Calculated properties

| formula | space group | case | method | calculated energy band gap [eV] | observed |
|---|---|---|---|---|---|
| bcc P | - | - | r2SCAN+D4 | 0.0 | P (black phosphorus, Cmce): band gap = 0.3 eV (bulk) |
| CoTi3Cu4 | P4mm | - | PBEsol | 0.0 | - |
| ordered K2MgSn0.5Si0.5 | Amm2 | - | r²SCAN | 0.4 | - |
| BaPb3O4 | Cmmm | - | r2SCAN+rVV10 | 0.5 | - |
| Cs2GaH4F | P4/mmm | - | PBEsol | 0.8 | - |
| RuO4 | C2/c | -2% equibiaxial strain in (001) | GW (G0W0@PBEsol) | 4.6 | - |
| MnFe3Al2 | Cmmm | - | vdW-DF2 | 0.0 | - |
| Zr4RuAu | P4/mmm | - | PBEsol | 0.0 | - |
| SrSnO3 | Imma | external pressure of 2.5 GPa | LC-ωPBE | 9.2 | SrSnO3 (Pnma) at ambient pressure: band gap = 3.93 eV |
| SiO2 | P-3m1 | - | N12-SX | 8.9 | SiO2 (α-quartz, P3121): band gap = 8.9 eV |
| ZrSc2Pt3Hg3 | Amm2 | - | HSE06 | 0.0 | - |
| YHfZr6Cu4 | I4mm | - | r2SCAN-L | 0.0 | - |
| C13H10N4O5 | C2 | - | HSE06+D3 | 3.0 | - |
| C2H5NO2 | P31 | external pressure of 4 GPa | PBEsol+D3(BJ) | 4.9 | C2H5NO2 (P31) at ambient pressure: optical gap = 4.86 eV (UV-vis transmission) |
| TiCu3 | Pm-3m | - | HSE06 | 0.0 | - |
| KCl3 | R-3m | - | DD-r2SCANH | 6.0 | - |
| NaCrS2 | P-3m1 | keeping the NaCrSe2 lattice | LDA | 0.8 | - |
| Y3Cu2In3 | P-62m | - | HISS | 0.0 | - |
| Fe2Ga2O5 | P-3m1 | - | HSE06 | 0.0 | - |
| Ag2CuF4 | Cmce | -0.5% equibiaxial strain in (001) | SCAN | 1.1 | - |
| wurtzite InSb | - | -1.2% [0001] uniaxial strain | HSE06 | 0.4 | unstrained InSb (zinc blende, F-43m): band gap = 0.24 eV |
| BaSr3O3 | Imm2 | -1% equibiaxial strain in (001) | PBE0 | 1.2 | - |
| Ru2Co3PtAl2 | Pmmm | - | r²SCAN | 0.0 | - |
| Sn2MgO3 | Pmn21 | biaxially strained by +2% in the (001) plane, cell otherwise fixed | r²SCAN | 1.8 | - |